Calculated properties

According to MACE-MPA-0 (machine-learned potential), Mg$_{3}$Cu$_{5}$S$_{7}$Se [P3m1] has a Voigt–Reuss–Hill shear modulus of 16.68 GPa, a polycrystalline Young's modulus (Hill) of 45.81 GPa, an elastic tensor component C$_{11}$ of 86.42 GPa, an elastic tensor component C$_{12}$ of 52.19 GPa, an elastic tensor component C$_{13}$ of 41.80 GPa and an elastic tensor component C$_{33}$ of 97.34 GPa.
According to PBE+D3(BJ), MgBrI [P3m1] (+0.8% uniaxial strain along [11-20]) has a strain energy of 0.264 meV per atom and an applied uniaxial stress (σ > 0 for tension) of 0.380 GPa.
At the DFT (LDA) level, HfTiN$_{2}$ [P4/mmm] (remark: doubtful: it includes the strain energy of another functional's geometry) shows a formation energy of -2.10 eV/atom.
At the revTPSS level, La$_{3}$Y$_{3}$TaNbS$_{14}$ [P1] (remark: doubtful) shows a hole effective mass (harmonic mean over directions) of 0.538 m₀.
At the hybrid DFT (HSE06) level, HfSSe [C2/m] (at 3 GPa) (remark: doubtful: the step to a band edge, which was taken from another method's bands, may not hold here) shows a calculated energy gap of 0.64 eV.
According to PBE+D3(BJ), W$_{2}$Mo$_{2}$Se$_{7}$Te [Pm] has a formation energy of -0.55 eV/atom.
At the DFT (PBEsol) level, rock-salt SnP [Fm-3m] (+3% uniaxial strain along [001]) shows a calculated energy gap of 0.00 eV.
At the DFT (PBEsol) level, HfCo$_{2}$ [Fd-3m] shows a density of 12.74 g/cm³, a mean nearest-neighbor separation of 2.528 Å, a unit-cell parameter a of 6.760 Å and a mean distance between the hafnium site and the 16 closest atoms of 2.834 Å. When it is measured, a = 6.918 Å (C15 Cu2Mg type).
At the DFT (PBE) level, TaNbO$_{5}$ [I4mm] shows a volume per atom of 19.1 Å³/atom.
At the DFT (LDA) level, Ti$_{2}$VCN$_{2}$ [Imm2] shows a DOS within ~0.2 eV of E$_{F}$ of 0.460 states/eV per atom.
At the SevenNet-0 (machine-learned potential) level, LiMn$_{2}$Se$_{4}$ [Fd-3m] shows a Voigt–Reuss–Hill shear modulus of 11.27 GPa, a polycrystalline Young's modulus (Hill) of 30.28 GPa, an elastic tensor component C$_{11}$ of 43.99 GPa, an elastic tensor component C$_{12}$ of 26.51 GPa, an elastic tensor component C$_{44}$ of 13.35 GPa and a ν (Hill average) of 0.344.
According to PET-OMAD-S (machine-learned potential), Cu2AuIn2 [P3m1] (+2% biaxial strain in the (10-10) plane) has a volume per atom of 17.9 Å³/atom.
At the PBE+D3(BJ) level, W$_{3}$MoS$_{2}$Se$_{6}$ [P3m1] (-2% uniaxial strain along [1-100]) shows a volume per atom of 18.9 Å³/atom.
At the SevenNet-0 (machine-learned potential) level, Pb$_{2}$ZrTiO$_{6}$ [Pmm2] (started as Pmm2) shows a volume per atom of 14.5 Å³/atom.
At the DFT (PBE) level, θ-Fe$_{3}$C (+2% uniaxial strain along [001]) shows a unit-cell parameter a of 5.027 Å, a b of 6.698 Å, a c lattice constant of 4.592 Å, a density of 7.714 g/cm³, a mean nearest-neighbor separation of 1.996 Å and a minimum first-shell coordination distance d$_{min}$ of C of 1.979 Å. Measurements on Fe3C (Pnma) find a = 5.085, b = 6.736, c = 4.514 Å (4 K, diffraction, on the paper's own axes). Measurements on unstrained Fe3C (cohenite, Pnma) find a density of 7.729 g/cm³.
At the DFT (LDA) level, BN [Fmm2] (remark: without LO-TO splitting) shows a highest optical phonon frequency at Γ of 1419 cm-1. When BN (hexagonal layered (h-BN), P63/mmc) is measured, the highest zone-centre phonon is 1365 cm⁻¹ (powder, Raman spectroscopy).
At the DFT (PBE) level, In$_{2}$GaPAs$_{2}$ [Imm2] (+1% biaxial strain in the (100) plane) shows a unit-cell parameter a of 4.176 Å, a b of 4.265 Å, a c lattice constant of 18.13 Å, a density of 4.939 g/cm³, a mean nearest-neighbor separation of 2.564 Å and a minimum first-shell coordination distance d$_{min}$ of As of 2.539 Å.
At the B3LYP level, GeTiO$_{4}$ [F-43m] (-4.5% biaxial strain in the (001) plane) shows a calculated E$_{g}$ (direct) of 6.371 eV.
At the DFT (PBEsol) level, half-Heusler YPtSb shows a calculated energy gap of 0.36 eV. In experiments on it, the band gap is 0.16 eV (high-temperature resistivity).
According to SevenNet-0+D3(BJ) (machine-learned potential), ScInO$_{3}$ [C2/m] has a lowest zone-center optical phonon frequency (negative if imaginary) of 50.24 cm-1.
At the DFT (PBE) level, Hf5SiN8 [F-43m] (remark: doubtful) shows an orientationally averaged electronic relative permittivity ε$_{r}$,∞ of 9.444 and a long-wavelength index of refraction (isotropic average) of 3.073.
At the revPBE+D3(BJ) level, Ca2AgPb [Amm2] (remark: doubtful: it includes the strain energy of another functional's geometry) shows a formation energy of -0.40 eV/atom.
According to vdW-DF, LiCaN [Pnma] (+2% biaxial strain in the (001) plane) has a volume per atom of 15.3 Å³/atom.
At the HSE06@PBE level, anti-Ruddlesden-Popper Ca$_{4}$Sb$_{2}$O (+1.6% biaxial strain in the (001) plane) shows a calculated E$_{g}$ (direct) of 2.056 eV.